DFT results

When Cs2Co2Ga2O7 [C2/m] is calculated with r2SCAN meta-GGA, the magnetic moment is 0.00 μB/atom.

We ran LDA+U on rhodochrosite (MnCO3) [R-3c] (-0.5% biaxial strain in the (10-10) plane) and found that its highest spin moment of any atom is 4.588 μ_B. As measured, unstrained MnCO3 (calcite, R-3c) has an ordered moment of 5 μB (for Mn).

When NbWMo [P3m1] is calculated with DFT (PBE), the density of states within about 0.2 eV of the Fermi energy is 0.489 states/eV per atom and the ⟨v$_{F}$⟩ is 7.798 10⁵ m/s.

We ran PET-OMat-S (machine-learned potential) on Y$_{2}$RuFeSi$_{2}$ [P$\bar{4}$m2] and found that its elastic constant C$_{44}$ is 41.35 GPa.

When Li2TaSbO6 [R3] is calculated with DFT (PBEsol) (remark: doubtful), the direction-averaged hole mass m$_{h}$ (harmonic mean) is 2.323 m0.

We ran PET-MAD-S 1.6 (machine-learned potential) on TaNb$_{2}$ZrN$_{4}$ [R3m] (remark: without LO-TO splitting) and found that its top zone-centre optical mode is 567 cm⁻¹.

We ran SevenNet-0 (machine-learned potential) on BaAl2SnO6 [I-42m] and found that its volume is 11.4 Å3/atom.

When Co2Cu [I4/mcm] (at 6 GPa) is calculated with DFT (PBE), the volume is 11.5 Å3/atom.

When a two-dimensional (2D) nanosheet of Sc$_{2}$Ge$_{2}$S$_{5}$ is calculated with r2SCAN meta-GGA, the ionization potential (IP) is 6.24 eV.

When CdZn4S4Te [R3m] (-1% biaxial strain in the (0001) plane) is calculated with DFT (PBE), the perpendicular strain ε$_{⊥}$ along the (0001) normal is 0.626 %.

We ran BLYP on LiAg$_{2}$Al [P4/mmm] (+1.5% biaxial strain in the (001) plane, other dimensions held) and found that its density of states within about 0.2 eV of the Fermi energy is 0.292 states/eV per atom, its ⟨v$_{F}$⟩ is 11.11 10⁵ m/s, its ΔE vs. the undeformed cell is 2.451 meV/atom and its half-trace of the in-plane stress tensor (compression negative) is 1.528 GPa.

We ran PET-MAD-S 1.6 (machine-learned potential) on Ga3NPAs [Cm] (-2% biaxial strain in the (001) plane) and found that its ΔE vs. the undeformed cell is 8.064 meV/atom and its half-trace of the in-plane stress tensor (compression negative) is -3.756 GPa.

When HfTaC$_{2}$ [P4/mmm] is calculated with DFT-LDA, the density of states within about 0.2 eV of the Fermi energy is 0.265 states/eV per atom and the ⟨v$_{F}$⟩ is 7.974 10⁵ m/s.

When ReMn$_{2}$Si [Fm$\bar{3}$m] is calculated with DFT (PBEsol), the calculated energy band gap is 0.00 eV.

When SnPbHf$_{2}$O$_{6}$ [Amm2] (+2% biaxial strain in the (010) plane) is calculated with r2SCAN meta-GGA, the calculated lowest direct bandgap is 2.826 eV.

When rutile HfO2 [P42/mnm] is calculated with MACE-MPA-0 (machine-learned potential) (remark: without LO-TO splitting), the top zone-centre optical mode is 749 cm⁻¹. Experimentally, HfO2 (P21/c) has a highest zone-centre phonon of 773 cm⁻¹ (Raman scattering).

We ran WC on LaYRh$_{6}$Al$_{4}$ [P6/mmm] (remark: doubtful: it includes the strain energy of another functional's geometry) and found that its E$_{form}$ is -0.87 eV/atom.

When TiRu$_{3}$O$_{8}$ [P2/m] is calculated with DFT (PBEsol), the volume is 10.3 Å3/atom.

When BaCaGa$_{2}$Bi$_{2}$ [P2/m] (+1.2% uniaxial strain along [100]) is calculated with PET-MAD-S 1.6 (machine-learned potential), the ΔE vs. the undeformed cell is 0.573 meV/atom and the uniaxial normal stress (compression negative) is 0.486 GPa.

We ran DFT (PBE) on diamond cubic Sn (-0.8% uniaxial strain along [001]) and found that its volume is 36.8 Å3/atom. Experiment gives unstrained Sn (Fd-3m) a volume of 34.19 Å³/atom (diffraction).

When Sr2TiRuO6 [I4/m] is calculated with r2SCAN meta-GGA, the density of states within about 0.2 eV of the Fermi energy is 0.218 states/eV per atom, the degree of spin polarisation around E$_{F}$ is -100 % and the highest spin moment of any atom is 1.439 μ_B.

We ran PET-OMAD-S (machine-learned potential) on ZrNb$_{7}$N$_{8}$ [Pmmm] and found that its B$_{0}$ is 313 GPa.

When ScAg$_{2}$ [I4/mmm] is calculated with PW91, the density of states within about 0.2 eV of the Fermi energy is 0.406 states/eV per atom and the ⟨v$_{F}$⟩ is 5.121 10⁵ m/s.

We ran r2SCAN+rVV10 on VPtSe4 [P-3m1] and found that its density of states within about 0.2 eV of the Fermi energy is 0.433 states/eV per atom, its degree of spin polarisation around E$_{F}$ is 73.79 % and its highest spin moment of any atom is 1.621 μ_B.